Task: estimate the PBEsol result for MnSnTi2O6 (R3).
Answer: calculated band gap 1.19 eV

Q: What does r²SCAN give for PdPtSi<sub>2</sub> (Pmn2<sub>1</sub>, no. 31)?
A: The density of states within about 0.2 eV of the Fermi level is 0.212 states/eV per atom.

Q: What does LDA give for Zr<sub>2</sub>Fe<sub>3</sub>Mn<sub>3</sub>N<sub>2</sub> (P-4m2, no. 115)?
A: The formation energy is -0.61 eV per atom.

Task: estimate the PBE result for Mo3VTe8 (P-6m2).
Answer: calculated band gap 0.00 eV

Task: estimate the PBE result for ordered Ge<sub>0.2</sub>Si<sub>0.8</sub> (Cm, no. 8) (+0.5% isotropic strain within the (100) plane).
Answer: longest distance from Ge to its first shell of neighbours 2.440 Å and strain normal to the (100) plane -0.244 %

Q: What does PBEsol give for ordered Mg<sub>0.5</sub>Cd<sub>0.5</sub>F<sub>2</sub> (Cmmm, no. 65) (+3% (010) biaxial strain, out-of-plane dimension fixed) (remark: doubtful)?
A: The lowest optical phonon at the zone centre (negative if imaginary) is 87.15 cm⁻¹.

Task: estimate the RPBE result for Si (Ia-3, no. 206) (+2% isotropic strain within the (001) plane).
Answer: lowest optical phonon at the zone centre (negative if imaginary) 158.1 cm⁻¹

Task: estimate the PBE result for Zn<sub>3</sub>Au (Pm-3m, no. 221).
Answer: density of states within about 0.2 eV of the Fermi level 0.263 states/eV per atom and mean Fermi velocity 13.07 10⁵ m/s

Task: estimate the HSE06@PBE result for NbLuP<sub>2</sub>I<sub>2</sub> (Pm, no. 6) (+3% isotropic strain within the (100) plane).
Answer: calculated band gap 1.79 eV

Q: What does r²SCAN give for Cu<sub>2</sub>CsI<sub>3</sub> (Cmcm, no. 63) (+0.75% isotropic strain within the (010) plane)?
A: The longest distance from Cs to its first shell of neighbours is 4.118 Å.

Task: estimate the PBE+U result for VFe<sub>2</sub>As<sub>3</sub>O<sub>12</sub> (Cmm2, no. 35).
Answer: lattice constant a 6.380 Å, lattice constant b 6.466 Å and lattice constant c 8.915 Å

Q: What does HSE06 give for ordered In<sub>0.75</sub>Ga<sub>0.25</sub>P<sub>0.5</sub>As<sub>0.5</sub> (Cm, no. 8) (-0.8% isotropic strain within the (010) plane)?
A: The calculated band gap is 0.80 eV.

Task: estimate the PBE result for ScIr6AsP3 (P-6).
Answer: density of states within about 0.4 eV of the Fermi level 0.426 states/eV per atom

In the lab, IrSi (Pnma) shows a volume of 13.99 Å³/atom (diffraction).
Task: estimate the r²SCAN result for IrSi (P2<sub>1</sub>3, no. 198).
Answer: volume 13.2 Å³ per atom

In experiments on GaP (P63mc), the band gap is 2.19 eV (nanostructure, film, 10 K, photoluminescence excitation).
Task: estimate the GW (G₀W₀@PBEsol) result for wurtzite GaP (-1% isotropic strain within the (10-10) plane).
Answer: calculated smallest direct gap 2.042 eV

Task: estimate the LDA result for Pb8S3Se5 (P2/m) (remark: doubtful: it includes the strain energy of another functional's geometry).
Answer: formation energy -0.53 eV per atom